Computed values

According to PBE, NiCu2 (Fm-3m) (remark: doubtful: differences from other cells or methods may come from unequal k-meshes, smearings or other settings) has a softest optical mode frequency at q = 0 (negative if unstable) of 175.6 cm-1.
At the PW91 level, KTaSe3 (Pm-3m) shows a mean density of states in a window of roughly ±0.2 eV centred on EF of 0.429 states/eV per atom.
According to PBEsol, La2FeScO6 (P4/mmm) (at 20 GPa) has a change in cell volume of -8.615 %.
At the MACE-MPA-0 (machine-learned potential) level, Hf5CB4 (R-3m) shows a bulk modulus K of 191 GPa.
According to SCAN, CdP2SnS6 (R-3) (R-3 order with 100% unlike pairs) (remark: doubtful: it includes the strain energy of another functional's geometry) has an energy difference ΔE with respect to the R3 ordered configuration of 0.591 meV/atom.
At the PBE level, Ge2SSe (R-3m) (at 4 GPa) shows a change in cell volume of -5.577 %.
According to PET-OMat-S+D3(BJ) (machine-learned potential), Sc4InN5 (I4/mmm) (+1% uniaxial strain along [110]) has an energy relative to the unstrained structure of 1.146 meV/atom and a uniaxial stress (tension positive) of 3.129 GPa.
At the PBE level, AgLiSO4 (P63) shows a softest optical mode frequency at q = 0 (negative if unstable) of -101.6 cm-1, an average ε∞ of 2.816, a mean long-wavelength refractive index of 1.678 and a birefringence (ne − no) of 0.022.
At the PBE level, K2TaNbO6 (P4/mmm) shows a calculated band gap of 1.6 eV. Experimentally, KTa0.5Nb0.5O3 (alloy) has a band gap of 3.6 eV.
At the r2SCAN level, GeSi3 (P-4m2) shows a volume per atom of 21 Å³ per atom.
According to PET-OMat-S (machine-learned potential), Ti4SiN3 (P63/mmc) (remark: without LO-TO splitting) has an ω_max(Γ) of 575 cm-1.
According to r2SCAN+rVV10, VSe2 (P-3m1) has a magnetic moment of 0.3 μB per atom.
According to SCAN, PdSe (Fm-3m) has a mean density of states in a window of roughly ±0.2 eV centred on EF of 0.557 states/eV per atom and an average vF of 9.633 10⁵ m/s.
At the r2SCAN+rVV10 level, MgZnO2 (R3m) (+2% biaxial strain in the (10-10) plane) shows a calculated minimum direct band gap of 1.932 eV. In the lab, MgZnO2 (alloy, P63mc) shows a band gap of 4.5 eV (film).
According to PET-OMat-S (machine-learned potential), InGaSb2 (P3m1) has a Hill-averaged shear modulus GH of 20.84 GPa, an isotropic Young's modulus in the Voigt–Reuss–Hill (VRH) scheme of 53.04 GPa, a C11 of 68.15 GPa, a C12 of 27.96 GPa, a C13 of 18.82 GPa and a C33 of 82.81 GPa.
At the PET-OMAD-S (machine-learned potential) level, PbSi2Ge3 (C222) (-3% biaxial strain in the (010) plane) shows an energy relative to the unstrained structure of 12.69 meV/atom and an average in-plane stress (σxx + σyy)/2 (tensile > 0) of -2.932 GPa.
At the SevenNet-0 (machine-learned potential) level, Mn3Fe4Ni (C2/m) (remark: doubtful: it relaxed to a cell whose proportions differ from the given one's by over 8%) shows a softest optical mode frequency at q = 0 (negative if unstable) of -46.00 cm-1.
At the PBEsol level, In5GaSb6 (C2/m) (at 2 GPa) shows a calculated band gap of 0.0 eV.
At the LDA level, Ba3TaRu2O9 (P4/mmm) (remark: not the ground state) shows a magnetic moment of 0.1 μB per atom.
At the CHGNet 0.3.0 (machine-learned potential) level, AuIn (Cmmm) (remark: doubtful: it relaxed to a cell whose proportions differ from the given one's by over 8%) shows a volume per atom of 23 Å³ per atom.
At the PBE level, MgSnZn2O4 (P-42m) (at 8 GPa) shows a change in cell volume of -6.394 %.
According to PBE, CdMn3S4 (P-3m1) (at 1.5 GPa) has a highest spin moment of any atom of 4.026 Bohr magnetons.
According to PBEsol, PdNi2 (P-3m1) has a softest optical mode frequency at q = 0 (negative if unstable) of 100.3 cm-1.
At the rVV10 level, TaPtS2Se2 (C2/m) shows a volume per atom of 22 Å³ per atom.